DFT results

MACE-MPA-0 (machine-learned potential) run on rhombohedral Zr₂Ti₂CN₃ in R3̄m, ε_biax = +0.75% in the (0001) plane finished: energy relative to the unstrained cell = 1.746 meV/atom, mean in-plane stress, positive in tension = 3.352 GPa
RPBE run on cubic perovskite KMgF3 in Pm-3m, -1% biaxial strain in the (110) plane finished: mean in-plane stress, positive in tension = -1.269 GPa
r2SCAN run on zinc-blende mercury selenide, keeping the CdSe lattice finished: calculated band gap = 0.00 eV; vs observed: unstrained HgSe (F-43m): band gap = 0.0 eV (zero-gap material)
PBE run on orthorhombic CoNi₃Si₈ in Pmmm finished: lowest optical phonon at the zone centre (negative if imaginary) = 116.4 cm⁻¹
PBEsol run on rhombohedral EuPbSeTe in R3m, ε_biax = +0.75% in the (0001) plane finished: lattice constant a = 4.450 Å, lattice constant c = 21.61 Å, density = 7.603 g/cm³, mean distance to the nearest neighbour = 3.083 Å, shortest distance from Te to its first shell of neighbours = 3.200 Å, longest distance from Te to its first shell of neighbours = 3.228 Å
PET-MAD-S 1.6 (machine-learned potential) run on orthorhombic ordered Cd₀.₅Hg₀.₅Te in Pmn2₁ finished: bulk modulus = 39 GPa
GFN1-xTB (tight binding) run on wurtzite copper(I) chloride (remark: without LO-TO splitting) finished: top optical phonon = 255 cm-1; vs observed: CuCl (F-43m): highest zone-centre phonon = 173 cm⁻¹ (single crystal, 80 K, Raman)
PBEsol+D3(BJ) run on rhombohedral Ca₂Zn₃O₅ in R3m (remark: doubtful: it includes the strain energy of another functional's geometry) finished: energy of formation = -1.97 eV/atom
LDA run on monoclinic ordered In₀.₅Ga₀.₅As in Cm (remark: doubtful: it includes the strain energy of another functional's geometry) finished: energy relative to the Cm order with 61% unlike pairs = 10.71 meV/atom
MACE-MPA-0 (machine-learned potential) run on tetragonal YSiGeNbS₈ in I4̄m2 finished: elastic constant C44 = 33.56 GPa, Poisson's ratio (Hill average) = 0.321, longitudinal speed of sound in a polycrystal = 5.408 km/s, transverse speed of sound in a polycrystal = 2.776 km/s, elastic Debye temperature = 328.1 K
PBEsol run on hexagonal LaH₂F in P6/mmm, under uniaxial strain of +1% in the [112̄0] direction finished: energy relative to the unstrained cell = 0.405 meV/atom, uniaxial stress, positive in tension = 0.975 GPa
PBEsol run on orthorhombic HfTi₂VO₈ in Pmmm finished: energy of formation = -3.03 eV/atom
PBEsol run on LaNiGa2 in Cmmm, +3.6% uniaxial strain along [010], other dimensions held finished: density of states within about 0.2 eV of the Fermi level = 0.710 states/eV per atom
HSEsol run on Sr2TiRuO6 in P4/mmm finished: calculated band gap = 0.00 eV
PBE run on orthorhombic FeCoB₂ in Pmc2₁, under uniaxial strain of +0.8% in the [001] direction finished: volume = 7.9 Å³/atom
SevenNet-l3i5 (machine-learned potential) run on orthorhombic LaMnSi₂ in Cmcm, ε_biax = +1.2% in the (100) plane finished: energy relative to the unstrained cell = 2.531 meV/atom, mean in-plane stress, positive in tension = 1.762 GPa